Simulation summary

- Bi2ScAlO6 (space group R3), 1 + 1 superlattice: SevenNet-0 (machine-learned potential) shear modulus (Hill average) 50.49 GPa, Young's modulus (Hill average) 130.1 GPa, highest zone-centre vibration of the computed cell 670.2 cm⁻¹, Poisson's ratio (Hill average) 0.288, longitudinal speed of sound in a polycrystal 4.699 km/s, transverse speed of sound in a polycrystal 2.563 km/s
- In3PAs2 (space group No. 44): PBEsol calculated band gap 0.00 eV [experimental value: In3PAs2 (alloy, F-43m): band gap 0.7 eV (0 K, transmission edge and photoluminescence)]
- ordered CsSn0.5Ge0.5Br3 (space group No. 123), 1:1 superlattice: revPBE calculated band gap 0.17 eV [experimental value: CsSn0.5Ge0.5Br3 (alloy, Pm-3m): band gap 1.9 eV (diffuse reflectance)]
- ordered Mg0.5Cd0.5O (space group No. 115): WC hole mass (harmonic mean over directions) 0.574 m_e, shear modulus (Hill average) 26.17 GPa, Young's modulus (Hill average) 72.62 GPa, elastic constant C11 158.7 GPa, elastic constant C12 62.01 GPa, elastic constant C13 101.1 GPa
- ScInGa2O6 (space group No. 164), 1:1 superlattice: PBEsol calculated band gap 2.29 eV
- InTe, ultrathin sheet: PBE+D3 calculated smallest direct gap 1.598 eV
- Cu2OSe (space group No. 5): PBEsol lattice constant a 4.537 Å, lattice constant b 4.472 Å, lattice constant c 5.814 Å, density 6.269 g/cm³, mean distance to the nearest neighbour 2.063 Å, β of the conventional cell 94.13 °
- HfSnO4 (space group No. 14): SevenNet-0 (machine-learned potential) energy of formation -2.61 eV per atom
- CoPd (space group P-6m2), 1 + 1 superlattice: PBEsol calculated band gap 0.00 eV [experimental value: Pd0.5Co0.5 (alloy): band gap 0 eV (metallic, no gap)]
- ordered Hf0.5Ti0.5NbN2 (space group No. 10): r2SCAN lattice constant a 5.365 Å, lattice constant b 3.096 Å, lattice constant c 5.432 Å, density 9.124 g/cm³, mean distance to the nearest neighbour 2.172 Å, β of the conventional cell 109.2 °
- FeTeS (space group No. 31): PBEsol (remark: doubtful) mean distance from Te to its 4 nearest neighbours 2.508 Å
- A-type Y2O3: PBE0@PBE calculated band gap 6.65 eV [experimental value: Y2O3 (Ia-3): band gap 5.6 eV (approximate value)]
- ordered Ta0.25Nb0.75As0.5P0.5 (space group No. 25): PBEsol density of states within about 0.4 eV of the Fermi level 0.237 states/eV per atom
- YCu2SiGe (space group No. 107): SevenNet-l3i5 (machine-learned potential) shear modulus (Hill average) 46.67 GPa, Young's modulus (Hill average) 122.1 GPa, elastic constant C11 164.0 GPa, elastic constant C12 61.43 GPa, elastic constant C13 84.68 GPa, elastic constant C33 166.4 GPa
- ordered Zr0.5Ti0.5 (space group No. 164), 4:4 superlattice: PET-MAD-S 1.6 (machine-learned potential) volume 20.5 Å³ per atom
- PbSnSTe (space group R3m): PET-OMat-S (machine-learned potential) energy of formation -0.40 eV per atom
- ordered Sc0.5In0.5N (space group No. 156), 2:2 superlattice: PET-OMAD-S (machine-learned potential) volume 14.7 Å³ per atom
- MoWRe6 (space group P-6m2), 1 + 1 superlattice: LDA (remark: doubtful: it includes the strain energy of another functional's geometry) energy of formation 0.14 eV per atom
- NbW2 (space group No. 69): vdW-DF-C09 volume 16.3 Å³ per atom
- BiSbSeTe2, sheet: r2SCAN+D3(BJ) lattice constant a 4.235 Å, mean distance to the nearest neighbour 3.009 Å, height between the outermost atoms 7.153 Å
- CoIr (space group No. 166), 1:1 superlattice: AM05 (remark: not the ground state) density of states within about 0.4 eV of the Fermi level 1.344 states/eV per atom, spin polarisation near the Fermi level -19.79 %, largest spin moment on one atom 1.707 μB
- TaTiNb2Re4 (space group No. 10), 1:1 superlattice: MACE-MPA-0 (machine-learned potential) bulk modulus 298 GPa
- ordered PbSnTe0.5S0.5Se (space group No. 123), 2:2 superlattice: rev-vdW-DF2 energy of formation -0.51 eV per atom
- ordered Li2InSb0.5As0.5 (space group No. 123), 1:1 superlattice: PBEsol volume 18.6 Å³ per atom